Computed values

At the LAK level, B19 TiPt (Pmma) shows a density of states within about 0.2 eV of the Fermi level of 0.828 states/eV per atom and a mean Fermi velocity of 3.657 10⁵ m/s.
According to DFT-PBEsol, YAlAs2 (P4/mmm) (remark: doubtful) has a density of states within about 0.2 eV of the Fermi level of 0.262 states/eV per atom.
According to optB86b-vdW, orthorhombic WC (Cmcm) has a density of states within about 0.2 eV of the Fermi level of 0.425 states/eV per atom and a mean Fermi velocity of 7.090 10⁵ m/s.
According to DFT-PBEsol, NiAs-type PdSb (4 GPa) has a density of states within about 0.2 eV of the Fermi level of 0.444 states/eV per atom, a mean Fermi velocity of 7.635 10⁵ m/s, a Drude plasma energy (mean over directions) of 6.810 eV, a Drude plasma energy (in the basal plane) of 6.863 eV, a Drude plasma energy (along c) of 6.704 eV and a resistivity times mean free path, ρλ (mean over directions) of 10.19 10⁻¹⁶ Ω m².
According to PBE+D3, rhombohedral Sb (R-3m) (under biaxial strain of -1% in the (0001) plane) (remark: doubtful) has a density of states within about 0.2 eV of the Fermi level of 0.085 states/eV per atom.
According to DFT (LDA), tetragonal SrZn2Ge2 (I4/mmm) has a density of states within about 0.2 eV of the Fermi level of 0.237 states/eV per atom.
At the DFT-PBE level, orthorhombic PtNiSi2 (Pmc2_1) (uniaxial [010] strain of -2.4%) shows a density of states within about 0.2 eV of the Fermi level of 0.234 states/eV per atom, an energy relative to the unstrained cell of 4.002 meV/atom and a uniaxial stress, positive in tension of -4.119 GPa.
According to rev-vdW-DF2, BaZrO2 (R3m) (-1% uniaxial strain along [0001]) (remark: doubtful) has a density of states within about 0.2 eV of the Fermi level of 0.321 states/eV per atom.
According to GFN1-xTB (tight binding), rhombohedral NbSSe (R3m) (under biaxial strain of -0.8% in the (0001) plane) has a density of states within about 0.2 eV of the Fermi level of 1.410 states/eV per atom, a mean Fermi velocity of 1.267 10⁵ m/s, an energy relative to the unstrained cell of 0.605 meV/atom and a mean in-plane stress, positive in tension of -0.946 GPa.
According to DFT-PBE, rock-salt ZrN (Fm-3m) has a density of states within about 0.2 eV of the Fermi level of 0.342 states/eV per atom, a mean Fermi velocity of 9.963 10⁵ m/s, a shear modulus (Hill average) of 148.9 GPa, a Young's modulus (Hill average) of 372.7 GPa, an elastic constant C11 of 532.4 GPa and an elastic constant C12 of 109.4 GPa. As measured, it has a shear modulus of 153 GPa (rock salt, average shear modulus), a Young's modulus of 510 GPa (fcc), a C11 of 471 GPa (rock salt) and a C12 of 88 GPa (295 K, neutron scattering).
According to PW91, Fe2CoNi (P4/mmm) (+0.5% biaxial strain in the (001) plane) has a density of states within about 0.2 eV of the Fermi level of 1.024 states/eV per atom, a mean Fermi velocity of 2.993 10⁵ m/s, a spin polarisation near the Fermi level of -69.78 % and a largest spin moment on one atom of 2.663 μB.
According to optB86b-vdW, hexagonal Cd3B2Ge3C2 (P-6m2) has a density of states within about 0.2 eV of the Fermi level of 0.331 states/eV per atom.
According to revTPSS, orthorhombic Hf2TiNbN4 (Pmmm) has a density of states within about 0.2 eV of the Fermi level of 0.381 states/eV per atom.
At the optB88-vdW level, tetragonal NaLaRu2O6 (P4/mmm) shows a density of states within about 0.2 eV of the Fermi level of 0.731 states/eV per atom, a spin polarisation near the Fermi level of 9.68 % and a largest spin moment on one atom of 0.281 μB.
According to DFT-PBE, orthorhombic GaTaSe4 (Cmmm) (at the lattice parameters of CrTaSe4) has a density of states within about 0.2 eV of the Fermi level of 0.211 states/eV per atom.
According to DFT-PBE, face-centered cubic Co has a density of states within about 0.2 eV of the Fermi level of 1.178 states/eV per atom, a mean Fermi velocity of 3.730 10⁵ m/s, a spin polarisation near the Fermi level of -73.53 %, a shear modulus (Hill average) of 103.5 GPa, a Young's modulus (Hill average) of 267.2 GPa and an elastic constant C11 of 296.4 GPa. Measurements on Co (Fm-3m) find a Young's modulus of 199.7 GPa (β (fcc), 298 K) and a C11 of 225 GPa (298 K). Measurements on Co (P63/mmc) find a shear modulus of 74.82 GPa (polycrystal, 298 K).